First-principles data

Mg3PtO5 [P-1] (non-spin-polarized) was studied in r2SCAN meta-GGA, where its mean atomic volume equals 10.7 A^3/atom.
HgS2 [P-421m] was studied in r²SCAN+rVV10, where its mean atomic volume equals 22.4 A^3/atom.
Au4MoTe2S2 [P-3] (non-spin-polarized) was studied in r²SCAN+rVV10, where its mean atomic volume equals 23.8 A^3/atom.
GaMo3N5 [Cmcm] was studied in r2SCAN meta-GGA, where its mean atomic volume equals 10.4 A^3/atom.
Within r2SCAN meta-GGA, RhRu2O6 [P4_2/mnm] is found to have a mean atomic volume of 10.4 A^3/atom.
Measurements on RhSb (Pnma) find a volume of 18.26 Å³/atom (diffraction). MnP-type RhSb (non-spin-polarized) was studied in r²SCAN+rVV10, where its mean atomic volume equals 18.4 A^3/atom.
Within r2SCAN meta-GGA, Mo2CoNiPt3 [C2/m] (non-spin-polarized) is found to have a mean atomic volume of 13.8 A^3/atom.
Experimentally, CaC2 (P-1) has a volume of 16.32 Å³/atom (diffraction). CaC2 [R-3m] was studied in r2SCAN meta-GGA, where its mean atomic volume equals 14.0 A^3/atom.
In the lab, La2TiO5 (Pnma) shows a volume of 15.32 Å³/atom (diffraction). La2TiO5 [Pnma] was studied in r2SCAN meta-GGA, where its mean atomic volume equals 15.5 A^3/atom.
When Y2O3 (Ia-3) is measured, the volume is 14.91 Å³/atom (diffraction). Y2O3 [R-3c] (non-spin-polarized) was studied in r2SCAN meta-GGA, where its mean atomic volume equals 14.6 A^3/atom.
Within r2SCAN meta-GGA, TaMnCo2 [Fm-3m] is found to have a mean atomic volume of 13.2 A^3/atom.
CaPbO3 [R3c] was studied in r²SCAN+rVV10, where its mean atomic volume equals 14.0 A^3/atom.
Mn2GaGe [I4/mmm] was studied in r2SCAN meta-GGA, where its mean atomic volume equals 14.2 A^3/atom.
Within r2SCAN meta-GGA, PbPd2TiO5 [P2_1/c] is found to have a mean atomic volume of 13.0 A^3/atom.
Within r2SCAN meta-GGA, Ta4CoN2 [Cmcm] is found to have a mean atomic volume of 12.8 A^3/atom.
VSb3S6 [C2/m] was studied in r²SCAN+rVV10, where its mean atomic volume equals 23.0 A^3/atom.
Within r2SCAN meta-GGA, CoSnSi2 [P-3m1] is found to have a mean atomic volume of 16.2 A^3/atom.
Within r²SCAN+rVV10, Bi2Se2S [Pnma] is found to have a mean atomic volume of 27.5 A^3/atom.
KNa2Ca4Fe8As8P4 [P-1] was studied in r2SCAN meta-GGA, where its mean atomic volume equals 19.3 A^3/atom.
Mn7As3 [P4/nmm] was studied in r²SCAN+rVV10, where its mean atomic volume equals 14.9 A^3/atom.
In experiments on SbO2 (Pna21), the volume is 12.83 Å³/atom (diffraction). SbO2 [Cm] (non-spin-polarized) was studied in r2SCAN meta-GGA, where its mean atomic volume equals 15.5 A^3/atom.
Within r2SCAN meta-GGA, LiMgRhH6 [F-43m] is found to have a mean atomic volume of 7.9 A^3/atom.
Within r²SCAN+rVV10, Co2Zn3Sb4 [P2_1] is found to have a mean atomic volume of 18.2 A^3/atom.
Within HSE06 hybrid DFT, BaMgFe4O8 [P-31m] is found to have a mean atomic volume of 12.6 A^3/atom.